Measurements on IrO2 (P42/mnm) at ambient pressure find a volume of 10.68 Å³/atom (diffraction). Calculations on rutile IrO2 (at p = 6 GPa) with DFT-LDA yield an average volume per atom of 10.1 Å³/atom. Calculations on Rb4Cl3F [Pm-3m, no. 221] with DFT (PBEsol) yield an average volume per atom of 32.6 Å³/atom. With MACE-MPA-0 (machine-learned potential), we obtain for cubic antiperovskite La3AlN an average volume per atom of 25.9 Å³/atom. Experimentally, PtGa2 (Fm-3m) has a volume of 17.21 Å³/atom (diffraction). With DFT (PBE), we obtain for CaF2-type PtGa2 an average volume per atom of 18.1 Å³/atom. As measured, KH (Fm-3m) has a volume of 23.15 Å³/atom (diffraction). Calculations on rock salt KH with rSCAN yield an average volume per atom of 22.5 Å³/atom. In experiments on TiH2 (Fm-3m) at ambient pressure, the volume is 7.42 Å³/atom (diffraction). Calculations on delta-TiH2 [Fm-3m] (at 4.5 GPa) with MACE-MPA-0 (machine-learned potential) yield an average volume per atom of 6.9 Å³/atom. Experimentally, CdTe (F-43m) has a volume of 34.01 Å³/atom (diffraction). With r2SCAN meta-GGA, we obtain for CdTe an average volume per atom of 34.9 Å³/atom. When ZrC (Fm-3m) is measured, the volume is 12.98 Å³/atom (298 K, diffraction). Calculations on rock salt ZrC [Fm-3m, no. 225] with DFT (PBEsol) yield an average volume per atom of 12.7 Å³/atom. Experimentally, TiGa3 (I4/mmm) has a volume of 15.75 Å³/atom (diffraction). With DFT (PBEsol), we obtain for TiGa3 [P4/mmm] an average volume per atom of 16.4 Å³/atom. Experimentally, OsSe2 (Pa-3) has a volume of 17.52 Å³/atom (diffraction). Calculations on OsSe2 [Pa-3] with PET-OMAD-S (machine-learned potential) yield an average volume per atom of 17.4 Å³/atom. Experimentally, SiC (P63mc) has a volume of 10.34 Å³/atom (diffraction). Calculations on 2H-SiC [P63mc] (started as wurtzite) with PET-MAD-S 1.6+D3(BJ) (machine-learned potential) yield an average volume per atom of 10.3 Å³/atom. Measurements on GeTe (Fm-3m) at ambient pressure find a volume of 27.27 Å³/atom (diffraction). Calculations on α-GeTe [R3m, no. 160] (at p = 3 GPa) with PET-OMAD-S (machine-learned potential) yield an average volume per atom of 24.4 Å³/atom. Calculations on Hg2TeS [P-4m2] with DFT (PBEsol) yield an average volume per atom of 29.9 Å³/atom. With DFT (PBE), we obtain for ordered GaP0.75As0.25 [P-4m2, no. 115] an average volume per atom of 21.9 Å³/atom. With r2SCAN+SOC, we obtain for TaVC2 [P-6m2, no. 187] an average volume per atom of 11.9 Å³/atom. Experimentally, Ag (Fm-3m) has a volume of 17.05 Å³/atom (293 K, diffraction). Calculations on Ag with PBE+SOC yield an average volume per atom of 17.7 Å³/atom.